Calculated properties

- monoclinic Ge4SSe2Te (space group Pm): rev-vdW-DF2 volume 24.1 Å³ per atom
- Li16Nb2N8O (space group R-3), -0.75% biaxial strain in the (11-20) plane: PET-OMat-S (machine-learned potential) volume 9.6 Å³ per atom
- tetragonal V2CN (space group P4/mmm), (110) biaxial strain, ε = -0.8%: DFT-LDA volume 8.4 Å³ per atom
- rhombohedral MoSi7C8 (space group R3m): DFT (PBE) volume 10.8 Å³ per atom
- KLaTi2O6 (space group Pmm2), +2.4% uniaxial strain along [001]: DFT (PBE) volume 12.5 Å³ per atom
- tetragonal CdMg2PI2Cl (space group P4/mmm), [001] axis strained uniaxially by +1%: PET-OMAD-S (machine-learned potential) volume 25.9 Å³ per atom
- ScCu2 (space group I4/mmm), -1.6% biaxial strain in the (001) plane: DFT (PBE) volume 15.1 Å³ per atom
- monoclinic magnesium metasilicate (MgSiO3) (space group C2/m), (001) biaxial strain, ε = +4.5%: rigid-ion Morse (force field) volume 10.9 Å³ per atom; vs observed: unstrained MgSiO3 (Pbca): volume = 10.40 Å³/atom (diffraction)
- tetragonal Mo4VSi10 (space group I4/mmm), [001] axis strained uniaxially by -0.8%: PET-OMAD-S (machine-learned potential) volume 13.1 Å³ per atom
- trigonal Sn2PdAu (space group P-31m): DFT (PBEsol) volume 20.9 Å³ per atom
- trigonal W2SSe3 (space group P3m1): GFN1-xTB (tight binding) volume 18.3 Å³ per atom
- tetragonal CaSe2 (space group I4/mmm): PBE+D3(BJ) volume 25.2 Å³ per atom